{"compound": "BaCaSn2O6", "space_group": "I-42m", "method": "DFT-PBEsol", "volume [Å³ per atom]": 13}
{"compound": "Ag2CuSn", "space_group": "Pmm2", "method": "DFT-PBEsol", "longest distance from Cu to its first shell of neighbours [Å]": 2.953}
{"compound": "Sn3ZnO4", "space_group": "P4mm", "method": "DFT (LDA)", "mean electron effective mass [electron masses]": 0.56}
{"compound": "FeRhPtAl", "space_group": "Pmmm", "system": "at 1.5 GPa", "method": "r²SCAN+rVV10", "calculated band gap [eV]": 0.0}
{"compound": "Li3Fe3PdO8", "space_group": "R-3m", "system": "-0.8% biaxial strain in the (0001) plane", "method": "DFT-PBEsol", "volume [Å³ per atom]": 10}
{"compound": "CdZnGa4O8", "space_group": "F-43m", "system": "at 20 GPa", "method": "DFT-PBEsol", "static dielectric constant": 10}
{"compound": "Pb2SnTiO6", "space_group": "P4/mmm", "method": "DFT-PBE", "volume [Å³ per atom]": 13}
{"compound": "Li4Cl3Br", "space_group": "C2/m", "system": "+1.5% (001) biaxial strain", "method": "DFT-PBEsol", "energy relative to the unstrained cell [meV/atom]": 1.415, "mean in-plane stress, positive in tension [GPa]": 0.948}
{"compound": "Li3BIn", "space_group": "Pm-3m", "method": "DFT-PBE", "remark": "without LO-TO splitting", "highest zone-center phonon frequency [cm⁻¹]": 605}
{"compound": "cubic cadmium difluoride", "method": "DFT-PBEsol", "volume [Å³ per atom]": 13, "experiment": "volume 13.03 Å³/atom (diffraction)"}
{"compound": "Zr2TiNiSi4", "space_group": "Pm", "system": "-1% (010) biaxial strain", "method": "DFT-PBEsol", "density of states within about 0.2 eV of the Fermi level [states/eV per atom]": 0.533, "energy relative to the unstrained cell [meV/atom]": 2.334, "mean in-plane stress, positive in tension [GPa]": -2.244}
{"compound": "P5I2", "space_group": "R-3m", "method": "PBE+D3(BJ)", "volume [Å³ per atom]": 21}